{"formula": "tetragonal NaLiCrAs", "sg": "P4/nmm", "xc": "r2SCAN linear response, Monte Carlo", "linear-response Néel temperature TN [K]": 593}
{"formula": "LuMg3", "sg": "P-4m2", "xc": "DFT (r2SCAN)", "formation energy [eV/atom]": -0.02}
{"formula": "Na4SiO4", "sg": "P42/nmc", "xc": "DFT (r2SCAN)", "formation energy [eV/atom]": -2.24, "lab value": "Na4SiO4 (P-1): formation enthalpy = -2083 kJ/mol (298 K)"}
{"formula": "K2Mn2HF5", "sg": "P4/mmm", "xc": "r2SCAN+U", "formation energy [eV/atom]": -2.56}
{"formula": "CdSiP2", "sg": "I-42d", "xc": "hybrid DFT (HSE06)", "total magnetic moment per atom [μB/atom]": 0.00}
{"formula": "cubic MoBr3", "sg": "Pm-3m", "xc": "r2SCAN+U", "volume per atom [A^3/atom]": 35.8, "lab value": "MoBr3 (Pmmn): volume = 28.53 Å³/atom (diffraction)"}
{"formula": "cubic BeHfF6", "sg": "Fm-3m", "xc": "PBE0", "total magnetic moment per atom [μB/atom]": 0.00}
{"formula": "hexagonal RbCu4SeS3", "sg": "P-6m2", "xc": "DFT (r2SCAN)", "volume per atom [A^3/atom]": 19.3}
{"formula": "trigonal BaGaSiH", "sg": "P3m1", "xc": "DD-RSH-CAM with spin-orbit coupling", "calculated energy by which the lowest direct gap exceeds the band gap with the DD-RSH-CAM functional [eV]": 0.55}
{"formula": "monoclinic BaSbS2I", "sg": "C2/c", "xc": "DFT-PBE", "formation energy [eV/atom]": -1.12}
{"formula": "tetragonal Eu2RuN2H2", "sg": "I4/mmm", "xc": "DFT (r2SCAN)", "mass per unit volume [g/cm³]": 8.66, "energy above the convex hull of competing phases [meV atom⁻¹]": -18, "cohesive energy (E_coh) [eV/atom]": 4.33, "DOS at the Fermi level [per eV per atom]": 0.70}
{"formula": "cubic MgHfF6", "sg": "Fm-3m", "xc": "DFT (r2SCAN)", "volume per atom [A^3/atom]": 15.6}
{"formula": "Li3LuO3", "sg": "P21/c", "xc": "HSEsol", "calculated smallest direct band-gap energy Eg,dir [eV]": 6.50, "mass per unit volume [g/cm³]": 5.87, "energy above the convex hull of competing phases [meV atom⁻¹]": 17}
{"formula": "rhombohedral Ca2PbCl6", "sg": "R-3m", "xc": "r2SCAN+rVV10", "total magnetic moment per atom [μB/atom]": 0.00}
{"formula": "tetragonal TlInSe2", "sg": "I-4m2", "case": "without spin polarization", "xc": "r2SCAN+rVV10", "mass per unit volume [g/cm³]": 6.91, "cohesive energy (E_coh) [eV/atom]": 3.23, "lab value": "TlInSe2 (tetragonal, I4/mcm): density = 7.18 g/cm³ (single crystal, 293 K)"}
{"formula": "trigonal VSeI", "sg": "P-3m1", "xc": "r2SCAN+rVV10", "formation energy [eV/atom]": -0.79}
{"formula": "tetragonal Ag2GaBS4", "sg": "I-4", "xc": "hybrid DFT (HSE06)", "calculated smallest direct band-gap energy Eg,dir [eV]": 2.94}
{"formula": "orthorhombic LiCaAs", "sg": "Pnma", "xc": "AFQMC on cohesion (against r2SCAN)", "AFQMC correction to the cohesive energy [eV/atom]": -0.10}
{"formula": "SnBr2F2", "sg": "I4/mmm", "xc": "r2SCAN+rVV10", "mass per unit volume [g/cm³]": 4.09, "energy above the convex hull of competing phases [meV atom⁻¹]": -12, "cohesive energy (E_coh) [eV/atom]": 3.36}
{"formula": "monoclinic Cu2O(SO4)", "sg": "C2/m", "xc": "DFT (r2SCAN)", "calculated E_gap [eV]": 1.10}
{"formula": "tetragonal Rb3MnO4", "sg": "I-42m", "xc": "DFT-PBE", "mass per unit volume [g/cm³]": 3.59, "cohesive energy (E_coh) [eV/atom]": 3.99}
{"formula": "monoclinic MgNi11", "sg": "C2/m", "xc": "DFT (r2SCAN)", "volume per atom [A^3/atom]": 10.9}
{"formula": "LiVSe2", "sg": "P-3m1", "xc": "DFT (r2SCAN)", "total magnetic moment per atom [μB/atom]": 0.50}
{"formula": "La4Sn2BrCl3", "sg": "P-3m1", "xc": "r2SCAN+rVV10", "mass per unit volume [g/cm³]": 5.15, "energy above the convex hull of competing phases [meV atom⁻¹]": 25, "cohesive energy (E_coh) [eV/atom]": 4.81}